Calculated properties

Q: What does HSE06 give for Pb2HfZrO6 (P1) (at 6 GPa) (remark: without LO-TO splitting)?
A: The highest zone-center phonon frequency is 821 cm-1.

Task: estimate the r²SCAN result for cubic spinel cadmium indate (+2.4% biaxial strain in the (111) plane) (remark: without LO-TO splitting).
Answer: highest zone-center phonon frequency 579 cm-1

Task: estimate the PBEsol result for RuPtO4 (Cmmm) (at 4 GPa) (remark: without LO-TO splitting).
Answer: highest zone-center phonon frequency 746 cm-1

Task: estimate the PET-MAD-S 1.6 (machine-learned potential) result for Mg2Pt6C (Fm-3m) (remark: without LO-TO splitting).
Answer: highest zone-center phonon frequency 542 cm-1

Q: What does PBEsol give for Sc3YAl2N6 (P-3m1) (remark: without LO-TO splitting)?
A: The highest zone-center phonon frequency is 700 cm-1.

Q: What does r²SCAN give for ordered CsLaZn0.5Cd0.5Se3 (Amm2) (on the lattice of Cs2La2ZnCdTe6) (remark: without LO-TO splitting)?
A: The highest zone-center phonon frequency is 221 cm-1.

Q: What does LDA give for CsCl-type cesium iodide (remark: without LO-TO splitting)?
A: The highest zone-center phonon frequency is 69 cm-1.
As measured, it has a highest zone-centre phonon of 63.7 cm⁻¹ (give or take 1.7).

Q: What does PBEsol give for AgCd2GaTe4 (I-42m) (-0.5% biaxial strain in the (001) plane) (remark: without LO-TO splitting)?
A: The highest zone-center phonon frequency is 195 cm-1.

Q: What does PBEsol give for Ta3ZrW2 (P4/mmm) (remark: without LO-TO splitting)?
A: The highest zone-center phonon frequency is 186 cm-1.

Q: What does PET-MAD-S 1.6+D3(BJ) (machine-learned potential) give for ordered In0.5Al0.5Sb (P-4m2) (+1.6% biaxial strain in the (001) plane) (remark: without LO-TO splitting)?
A: The highest zone-center phonon frequency is 316 cm-1.

Q: What does r²SCAN give for monoclinic wolframite-type copper tungstate (+1% biaxial strain in the (010) plane) (remark: not the ground state; without LO-TO splitting)?
A: The highest zone-center phonon frequency is 912 cm-1.
Experiment gives unstrained CuWO4 (P-1) a highest zone-centre phonon of 905.9 cm⁻¹ (single crystal, Raman scattering).

Q: What does rVV10 give for Pd2InF8 (C2/m) (remark: without LO-TO splitting)?
A: The highest zone-center phonon frequency is 556 cm-1.

Task: estimate the SevenNet-0 (machine-learned potential) result for ordered CaIn0.5Ga0.5As (P4mm) (at 3 GPa) (remark: without LO-TO splitting).
Answer: highest zone-center phonon frequency 218 cm-1

Task: estimate the HSE12 result for TaRuNiCu (Pmmm) (remark: without LO-TO splitting).
Answer: highest zone-center phonon frequency 265 cm-1

Q: What does HSE06 give for SrPbWMoO8 (I-4) (on the lattice of BaSrWMoO8) (remark: without LO-TO splitting)?
A: The highest zone-center phonon frequency is 940 cm-1.

Task: estimate the PET-MAD-S 1.6 (machine-learned potential) result for Sr2Sn (Fm-3m) (remark: without LO-TO splitting).
Answer: highest zone-center phonon frequency 109 cm-1